Computed values

1. ordered Ga$_{0.875}$Al$_{0.125}$Te$_{0.125}$Se$_{0.875}$ [P3m1]: TASK theoretical largest E$_{g}$ near the Fermi energy 1.662 eV, theoretical ε(lowest unoccupied) − ε(highest occupied) 1.662 eV
2. ordered PbSnSTe$_{0.75}$Se$_{0.25}$ [Cm]: LDA electron band mass 0.14 m₀
3. La$_{3}$YGa$_{4}$ [P4/mmm], neutral missing La atom (8-fold site), 32-site supercell, all Δμ = 0 relative to the elemental phases: vdW-DF2 (remark: doubtful: it includes the strain energy of another functional's geometry) energy of formation 1.57 eV
4. In4AlN3P2 [R3m]: HSE06 theoretical E$_{gap}$ 0.00 eV
5. Li$_{2}$CdSb [Fm$\bar{3}$m]: LDA volume 17.9 Å³ per atom
6. La$_{2}$Sc$_{2}$Bi$_{2}$P [I4/mmm], substitutional Sb on the Bi site, 1 out of 10: PBEsol near-Fermi-level density of states (DOS, window half-width ≈ 0.4 eV) 0.884 states/eV per atom
7. LiRhS$_{2}$(10$\bar{1}$0) surface [P$\bar{3}$m1], 12.4 Å thick film: MACE-MPA-0 (machine-learned potential) surface energy 0.76 J/m²
8. Y5InGa2 [Fmmm], Tl substituting for In, 1 in 4: HSEsol near-Fermi-level density of states (DOS, window half-width ≈ 0.4 eV) 0.631 states/eV per atom
9. La$_{4}$PdNi(101) surface [P4/mcc], 9.5 Å thick film: WC near-Fermi-level density of states (DOS, window half-width ≈ 0.2 eV) 1.262 states/eV per atom
10. NbRhPtZn [I$\bar{4}$m2], neutral Rh on the Zn site, 32-site supercell, all Δμ = 0 relative to the elemental phases: HSE06 (remark: doubtful: it includes the strain energy of another functional's geometry) energy of formation -0.32 eV
11. ordered Cd$_{0.5}$Zn$_{0.5}$Se [I$\bar{4}$2d], neutral Zn on the Cd site, calculated in a cell of 32 atoms: HSE06 theoretical largest E$_{g}$ near the Fermi energy 1.828 eV, theoretical ε(lowest unoccupied) − ε(highest occupied) 1.828 eV; vs experimental value: undoped Cd0.5Zn0.5Se (alloy, F-43m): band gap 2.1 eV (experimental value quoted from Adachi's 2009 compilation)
12. Co$_{2}$Pt$_{2}$Cu$_{3}$ [R3m], substitutional Ni on the Pt site (next to 3 Co, 3 Cu and 6 Pt), 25% Ni doping: r2SCAN near-Fermi-level density of states (DOS, window half-width ≈ 0.4 eV) 0.672 states/eV per atom, DOS spin polarization near E$_{F}$ -53.18 %, M$_{tot}$ per cell 8.535 Bohr magnetons, largest on-site spin moment 2.064 Bohr magnetons
13. VRh$_{6}$Al [P4/mmm], substitutional Cu on the Rh site (site 2 of 2), 1 out of 24: PET-OMat-S (machine-learned potential) ΔE$_{sub}$ 0.36 eV
14. LaCu2GaGe [I4mm], Sn substituting for Ga, 1 in 5: r2SCAN near-Fermi-level density of states (DOS, window half-width ≈ 0.4 eV) 0.354 states/eV per atom
15. HgZn4S3Se2 [Imm2], (100) surface, 7.9 Å film: MS0 E$_{vac}$ − E$_{CBM}$ 3.99 eV
16. BaAuAl6 [P4/mmm], Sn substituting for Al (5-fold site), 1 in 24: r2SCAN near-Fermi-level density of states (DOS, window half-width ≈ 0.4 eV) 0.246 states/eV per atom
17. ordered Rb$_{2}$Se$_{0.5}$Te$_{0.5}$ [R$\bar{3}$m], neutral missing Rb atom (4-fold site), calculated in a cell of 24 atoms: r2SCAN theoretical largest E$_{g}$ near the Fermi energy 2.183 eV, theoretical ε(lowest unoccupied) − ε(highest occupied) 0.000 eV
18. WFe$_{4}$Zn [F$\bar{4}$3m], neutral missing Fe atom, calculated in a cell of 24 atoms: r2SCAN average nearest-neighbor outward relaxation at the defect site -0.161 Å, max. displacement of host atoms 0.218 Å
19. magnesium tetraboride(001) surface [Pnma], 14.8 Å thick film: HSE12s work function φ 3.69 eV
20. Pd$_{13}$Tl$_{9}$ [P$\bar{3}$m1], neutral native Pd interstitial, 44-atom simulation cell, Tl-rich chemical potentials: HSE06 (remark: doubtful: it includes the strain energy of another functional's geometry) energy of formation 1.25 eV
21. Sr$_{3}$Nb$_{4}$O$_{12}$ [Im$\bar{3}$], neutral missing Nb atom, 38-site supercell, all Δμ = 0 relative to the elemental phases: OFR2 (remark: doubtful: it includes the strain energy of another functional's geometry) energy of formation 7.15 eV
22. K$_{2}$CdGeSe$_{3}$S [Cm]: B3LYP (remark: doubtful: it includes the strain energy of another functional's geometry) ΔE$_{mix}$ vs. I$\bar{4}$2m K$_{2}$CdGeSe$_{4}$ and I$\bar{4}$2m K$_{2}$CdGeS$_{4}$ 2.436 meV per atom
23. Sc2SbSe [R-3m], (10-10) surface, 10.2 Å film: r2SCAN (remark: doubtful: it includes the strain energy of another functional's geometry) surface energy 1.14 J/m²
24. ordered RbSbS$_{0.5}$Se$_{1.5}$ [P1], substitutional As on the Se site (site 1 of 3), 1 out of 12: HSE06 ΔE$_{sub}$ 1.86 eV